Calculated properties

r²SCAN predicts that Y2ZrN3 (I4/mmm) has an average volume per atom of 13.7 A^3/atom.
RS-DDH gives CsYS2O8 (P-3m1, No. 164) a calculated direct gap Eg,dir of 9.588 eV.
WC gives GaAl2BSb4 (Amm2, No. 38) an average volume per atom of 26.0 A^3/atom.
rVV10 predicts that epsilon-InSe (+1.12% shear strain between [1-100] and [0001]) (remark: without LO-TO splitting) has a highest Γ-point phonon frequency of 211 cm-1. Measurements on unstrained InSe (P-6m2) find a highest zone-centre phonon of 226 cm⁻¹ (Raman scattering).
r²SCAN-L predicts that SrNi2Si2N (I4/mmm, No. 139) (+3% uniaxial strain along [100]) has an average volume per atom of 14.8 A^3/atom.
OFR2 predicts that HfTiSe2Te2 (P3m1, No. 156) has a DOS within ~0.2 eV of EF of 0.307 states/eV per atom.
optPBE-vdW gives Cu2ZnAl2Se5 (Cm) an average electron effective mass of 0.10 m_0.
WC predicts that HgZnTe2 (P-4m2, No. 115) has a lowest Γ-point phonon frequency excluding acoustic modes (imaginary reported as negative) of 21.59 cm-1.
HSE predicts that WMoTeS2Se (Pm, No. 6) has a calculated band gap of 1.29 eV.
r²SCAN+SOC gives Ca2AuGa3 (Cm, No. 8) an average volume per atom of 21.0 A^3/atom.
PET-OMat-S (machine-learned potential) gives TiPtCuIn (F-43m) an incompressibility of 143 GPa.
r²SCAN predicts that Al8NP7 (P-4m2, No. 115) (at 1.5 GPa) has an average volume per atom of 18.6 A^3/atom.